{"compound": "tetragonal CoNiCu4", "space_group": "P4/mmm, tetragonal", "method": "BLYP", "magnetic moment per atom [μ_B/atom]": 0.3}
{"compound": "cubic ZrFe4Pd", "space_group": "F-43m, cubic", "method": "MS1", "magnetic moment per atom [μ_B/atom]": 1.6}
{"compound": "rhombohedral MnFe2Ni", "space_group": "R-3m, rhombohedral", "method": "LDA (VWN)", "remark": "doubtful", "magnetic moment per atom [μ_B/atom]": 0.8}
{"compound": "monoclinic CaCo3ZnAl", "space_group": "P2/m, monoclinic", "method": "optB88-vdW", "magnetic moment per atom [μ_B/atom]": 0.5}
{"compound": "trigonal TiPt2Se4Te2", "space_group": "P-3m1, trigonal", "system": "+1% uniaxial strain along [11-20]", "method": "PBEsol", "magnetic moment per atom [μ_B/atom]": 0.0}
{"compound": "tetragonal VHg2", "space_group": "I4/mmm, tetragonal", "method": "rev-vdW-DF2", "magnetic moment per atom [μ_B/atom]": 0.0}
{"compound": "tetragonal CeIrSi3", "space_group": "I4mm, tetragonal", "method": "r²SCAN", "remark": "doubtful", "magnetic moment per atom [μ_B/atom]": 0.2}
{"compound": "hexagonal MnIn", "space_group": "P6/mmm, hexagonal", "system": "-1% uniaxial strain along [11-20]", "method": "LDA", "magnetic moment per atom [μ_B/atom]": 1.5}
{"compound": "VNi2Sn", "space_group": "Fm-3m", "system": "on the lattice of NbNi2Sn", "method": "LDA (VWN)", "magnetic moment per atom [μ_B/atom]": 0.2}
{"compound": "cubic WCu3", "space_group": "Pm-3m, cubic", "method": "PBEsol", "magnetic moment per atom [μ_B/atom]": 0.2}
{"compound": "rhombohedral BaRuPb2O6", "space_group": "R-3, rhombohedral", "method": "AM05+SOC", "magnetic moment per atom [μ_B/atom]": 0.2}
{"compound": "trigonal SrMoF6", "space_group": "P312, trigonal", "system": "+1.6% biaxial strain in the (11-20) plane, other dimensions held", "method": "N12-SX", "magnetic moment per atom [μ_B/atom]": 0.2}
{"compound": "orthorhombic V2AlZn5", "space_group": "C222, orthorhombic", "method": "WC", "magnetic moment per atom [μ_B/atom]": 0.6}
{"compound": "tetragonal ZrVNi2Ge4", "space_group": "P4mm, tetragonal", "system": "on the lattice of ZrTiNi2Ge4", "method": "r2SCAN+rVV10", "magnetic moment per atom [μ_B/atom]": 0.2}
{"compound": "Ni2SnO4", "space_group": "Fd-3m", "method": "mBEEF", "remark": "not the ground state", "magnetic moment per atom [μ_B/atom]": 0.6}
{"compound": "Ti5Co", "space_group": "P4/mmm", "method": "revTPSS", "magnetic moment per atom [μ_B/atom]": 0.1}
{"compound": "rhombohedral Bi2CrAlO6", "space_group": "R3, rhombohedral", "method": "AM05", "magnetic moment per atom [μ_B/atom]": 0.3}
{"compound": "PtCoNi2Si2", "space_group": "P4mm", "system": "on the lattice of PtPdNi2Si2", "method": "optB88-vdW", "magnetic moment per atom [μ_B/atom]": 0.0}
{"compound": "CoNiAl2", "space_group": "P4/mmm", "method": "PBEsol", "magnetic moment per atom [μ_B/atom]": 0.1}
{"compound": "cubic CmCo2", "space_group": "Fd-3m, cubic", "method": "PBEsol", "remark": "not the ground state", "magnetic moment per atom [μ_B/atom]": 2.7}
{"compound": "Heusler MnCo2Si", "space_group": "Fm-3m, cubic", "system": "+1.5% biaxial strain in the (110) plane", "method": "SCAN", "magnetic moment per atom [μ_B/atom]": 1.2, "lab value": "unstrained MnCo2Si (L2_1 Heusler, Fm-3m): saturation moment per atom 1.242 μB (5 K, SQUID magnetometry)"}
{"compound": "trigonal TiCrSi3C5", "space_group": "P3m1, trigonal", "method": "HSE06", "magnetic moment per atom [μ_B/atom]": 0.2}
{"compound": "monoclinic Ba2V3O9", "space_group": "P2_1, monoclinic", "system": "+2.25% uniaxial strain along [001]", "method": "HSE06", "magnetic moment per atom [μ_B/atom]": 0.1}
{"compound": "orthorhombic Mn6Mo2W", "space_group": "Fmmm, orthorhombic", "method": "PBEsol", "magnetic moment per atom [μ_B/atom]": 0.8}
{"compound": "monoclinic Ga2FeAsS3", "space_group": "Cm, monoclinic", "method": "AM05", "remark": "not the ground state", "magnetic moment per atom [μ_B/atom]": 0.6}
{"compound": "tetragonal TiTaO4", "space_group": "I4_1md, tetragonal", "method": "PBEsol", "magnetic moment per atom [μ_B/atom]": 0.1}
{"compound": "tetragonal Rb2MnI4", "space_group": "I4/mmm, tetragonal", "system": "-2.25% biaxial strain in the (001) plane", "method": "PBEsol+SOC", "magnetic moment per atom [μ_B/atom]": 0.0}
{"compound": "tetragonal Sc2HfVO", "space_group": "P4/mmm, tetragonal", "method": "LAK", "remark": "not the ground state", "magnetic moment per atom [μ_B/atom]": 0.3}
{"compound": "PdNi2Al", "space_group": "P4/mmm", "system": "at 7.5 GPa", "method": "revTPSS", "magnetic moment per atom [μ_B/atom]": 0.2}
{"compound": "cubic NbRuFe4", "space_group": "F-43m, cubic", "method": "TM", "magnetic moment per atom [μ_B/atom]": 1.2}
{"compound": "perovskite gadolinium scandium oxide", "system": "+3% uniaxial strain along [100]", "method": "B1WC", "magnetic moment per atom [μ_B/atom]": 1.4}
{"compound": "monoclinic CuAg2Ni3O6", "space_group": "C2/m, monoclinic", "method": "LDA", "magnetic moment per atom [μ_B/atom]": 0.1}